Formula; Space group; Case; Method; Remark; Result; experimental value
Sn₃S₂Se; C2/m; +1% uniaxial strain parallel to [001]; rev-vdW-DF2; doubtful: the gap is so narrow that the bands may be inverted; m_e* 0.23 m_0; -
Mg₂TiGeO₆; R3; -0.5% equibiaxial strain in (0001); GGA-PBE; -; mean atomic volume 10 Å^3/atom; -
Sb₂SSeTe; R3m; -0.75% equibiaxial strain in (0001); B3LYP; doubtful: the step to a band edge, which was taken from another method's bands, may not hold here; calculated E_g 1.1 eV; -
SbGa₂BN₄; Cm; under 5 GPa pressure; GGA-PBEsol; -; density of states within about 0.2 eV of the Fermi energy 0.089 states/eV per atom; -
HfTe2; Fd-3m; -; GGA-PBE; without LO-TO splitting; highest-frequency Γ mode without LO–TO splitting 167 cm^-1; -
CuAu-ordered InGaP2; P-4m2; -1% biaxial strain in the (001) plane; GFN1-xTB (tight binding); -; "elastic strain energy 1.473 meV per atom; mean in-plane stress σ_∥ (positive = tensile) -0.991 GPa"; -
SnGeSiN₄; Pm; -; GGA-PBE; -; calculated lowest direct band-gap energy E_dir 1.691 eV; -
AuCu5Cl6; R3; -; DFT-LDA; doubtful: it relaxed to a cell whose proportions differ from the given one's by over 8%; hole effective mass (harmonic mean over directions) 1.647 m_0; -
PtS₂; P3̄m1; +0.8% equibiaxial strain in (0001); r2SCAN+D3(BJ)-ATM; "doubtful: it relaxed to a cell whose proportions differ from the given one's by over 8%; without LO-TO splitting"; highest-frequency Γ mode without LO–TO splitting 341 cm^-1; PtS2 (P-3m1): highest zone-centre phonon 343 cm⁻¹ (film, Raman)
Cd2SeTe; R3m; on the lattice of Hg2SeTe; MACE-MPA-0 (machine-learned potential); -; K_0 33 GPa; -
rock-salt ScP; -; -; GGA-PBEsol; without LO-TO splitting; highest-frequency Γ mode without LO–TO splitting 323 cm^-1; -
Zr₂HfC₃; P3̄m1; -; GGA-PBE; -; "density of states within about 0.2 eV of the Fermi energy 0.148 states/eV per atom; direction-averaged Drude plasma frequency 3.244 eV; in-plane Drude plasma frequency 3.241 eV; c-axis Drude plasma frequency 3.250 eV; directionally averaged resistivity–mean free path product 30.43 10⁻¹⁶ Ω m²; (ρλ)_ab 30.74 10⁻¹⁶ Ω m²"; -
NiAs-type MoN; P6₃/mmc; -; WC; -; "density of states within about 0.2 eV of the Fermi energy 0.479 states/eV per atom; mean Fermi velocity ⟨v_F⟩ 6.800 10⁵ m/s"; -
BAl3Sb2As2; Amm2; -; MACE-MPA-0 (machine-learned potential); -; mean atomic volume 23 Å^3/atom; -
ordered CoGe₀.₅Si₀.₅; P4/mmm; -; GGA-PBE; -; "density of states within about 0.2 eV of the Fermi energy 0.750 states/eV per atom; mean Fermi velocity ⟨v_F⟩ 2.965 10⁵ m/s; degree of spin polarisation around E_F -51.38 %; maximum spin magnetic moment on a single atom 0.706 Bohr magnetons"; -
CrNb₂CN₂; Imm2; -; r²SCAN; -; "density of states within about 0.2 eV of the Fermi energy 0.404 states/eV per atom; degree of spin polarisation around E_F 21.96 %; maximum spin magnetic moment on a single atom 2.504 Bohr magnetons"; -
SnGe4Si7; Cm; -; r²SCAN; -; mean atomic volume 22 Å^3/atom; -
Bi₂RuAlO₆; I4/m; -; LDA+U; -; net spin moment 0.1 μB/atom; -
AlB₃N₄; P4̄m2; -1.5% equibiaxial strain in (110); PBE0@PBE; -; calculated E_g 5.3 eV; -
Laves phase RbBi₂; -; keeping the CsBi₂ lattice; r²SCAN; doubtful; density of states within about 0.2 eV of the Fermi energy 0.656 states/eV per atom; -
Ba₂TiSnO₆; P4/mmm; -; rVV10; -; mean atomic volume 14 Å^3/atom; -
Ag2HgTiO4; P-3m1; -; r²SCAN; doubtful: it includes the strain energy of another functional's geometry; E_form -1.1 eV atom⁻¹; -
hexagonal close-packed Ir; -; +1% equibiaxial strain in (0001); GGA-PBEsol; -; "density of states within about 0.2 eV of the Fermi energy 1.207 states/eV per atom; mean in-plane stress σ_∥ (positive = tensile) 6.569 GPa"; -
Y2ZrO5; Pnma; +3% uniaxial strain along [001], other dimensions held; MACE-MPA-0 (machine-learned potential); -; "elastic strain energy 6.747 meV per atom; uniaxial tensile stress (negative in compression) 4.628 GPa"; -